PET-OMAD-S (machine-learned potential) gives BeCl2 (space group P3121) an atomic volume of 20.6 A^3/atom. In the lab, BeCl2 (Ibam) shows a volume of 22.58 Å³/atom (diffraction).

LDA predicts that zincblende BP (space group F-43m) (P = 6 GPa) has an electron effective mass m* of 0.31 m_e. Measurements on BP (zincblende, F-43m) at ambient pressure find an electron mass of 0.67 m_e (300 K).

PET-OMat-S (machine-learned potential) predicts that BGaAl2N4 (space group I-4) has a lowest Γ-point phonon frequency excluding acoustic modes (imaginary reported as negative) of 274.6 cm^-1, an isotropic average of the lattice thermal conductivity tensor at 300 K of 56.16 W/(m K), a κph(300 K) perpendicular to the c axis of 59.81 W/(m K), a c-axis lattice thermal conductivity at 300 K of 48.86 W/(m K) and an isotropic average of the lattice thermal conductivity tensor at 300 K in the absence of isotopic disorder of 59.46 W/(m K).

HSEsol gives α-BeO a calculated direct band gap of 9.422 eV. As measured, it has a band gap of 10.6 eV.

GGA-PBEsol predicts that CdAlInSe4 (space group I-4) has an electron effective mass m* of 0.14 m_e.

LDA gives ordered HgSe0.5Te0.5 (space group P-4m2) an atomic volume of 30.6 A^3/atom.

GGA-PBEsol predicts that Hf2CP (space group R3m) has an atomic volume of 18.9 A^3/atom.

PET-OMAD-S (machine-learned potential) predicts that wurtzite CdTe has a G_VRH of 13.05 GPa, a VRH-averaged elastic modulus E of 35.34 GPa, a C11 of 57.94 GPa, a C12 of 33.95 GPa, a C13 of 27.88 GPa and a C33 of 68.58 GPa. Experimentally, CdTe (F-43m) has a shear modulus of 14.2 GPa and a Young's modulus of 37.3 GPa.

LDA gives hexagonal MgB2 (P = 10 GPa) (remark: without LO-TO splitting) a maximum zone-center phonon frequency (no LO-TO splitting) of 735 cm^-1.

GGA-PBEsol gives K2PtCl6-type Rb2TiCl6 (remark: without LO-TO splitting) a maximum zone-center phonon frequency (no LO-TO splitting) of 330 cm^-1.

PW91 predicts that HgCdSeTe (space group Pmm2) has a calculated VBM–CBM gap of 0.00 eV.

r²SCAN gives TaGe3 (space group I4/mmm) a DOS within ~0.2 eV of EF of 0.644 states/eV per atom and a Fermi velocity averaged over the Fermi surface of 5.954 10⁵ m/s.